First-principles data

Formula & Symmetry & System & measured & Theory & Remark & Mean atomic volume [A^3/atom] \\
\hline
hexagonal scandium monoselenide & P6$_{3}$/mmc, No. 194 & - & ScSe (Fm-3m): volume 20.09 Å³/atom (diffraction) & SevenNet-0 (machine-learned potential) & - & 20.8 \\
monoclinic Sn$_{2}$Nb$_{2}$O$_{7}$ & C2/m, No. 12 & - & - & r2SCAN & - & 14.3 \\
tetragonal NaAgZnSiTe$_{4}$ & I$\bar{4}$, No. 82 & - & - & LDA & - & 29.4 \\
monoclinic Zn$_{5}$Se$_{3}$STe & Cm, No. 8 & under biaxial strain of +1% in the (001) plane & - & CHGNet 0.3.0 (machine-learned potential) & - & 24.2 \\
monoclinic Al$_{4}$CoNi & P2/m, No. 10 & - & - & PET-OMat-S (machine-learned potential) & - & 13.1 \\
Y2WN4 & Fddd & - & - & PBEsol & - & 14.6 \\
Rb2TiBr4I2 & C2/m & - & - & CAM-B3LYP & - & 38.4 \\
tetragonal LaRhGa$_{3}$ & I4mm, No. 107 & - & - & r2SCAN+rVV10+SOC & - & 19.5 \\
rhombohedral Hg$_{2}$STe & R3m, No. 160 & - & - & AM05 & - & 29.4 \\
rhombohedral NaFePb$_{2}$O$_{6}$ & R3, No. 146 & - & - & HSE06 & - & 13.3 \\
cubic Mn$_{2}$CoAl & F$\bar{4}$3m, No. 216 & under biaxial strain of -1.5% in the (110) plane & - & r2SCAN & doubtful: the run may have ended in a false, metastable or unconverged electronic or spin state & 12.6 \\
monoclinic Cs$_{2}$Pb$_{2}$STe$_{2}$ & C2/m, No. 12 & - & - & vdW-DF3-opt2 & - & 42.6 \\
tetragonal Mg$_{8}$Se$_{5}$S$_{3}$ & I4/mmm, No. 139 & - & - & LDA & - & 19.0 \\
theta-alumina & - & - & volume 9.37 Å³/atom (diffraction) & PBEsol & - & 9.4 \\
tetragonal Pt$_{2}$AgAu$_{5}$ & I4/mmm, No. 139 & -3% [110] uniaxial strain & - & PBEsol & - & 16.4 \\
BaZrP2 & R-3m & - & - & vdW-DF-C09 & - & 24.1 \\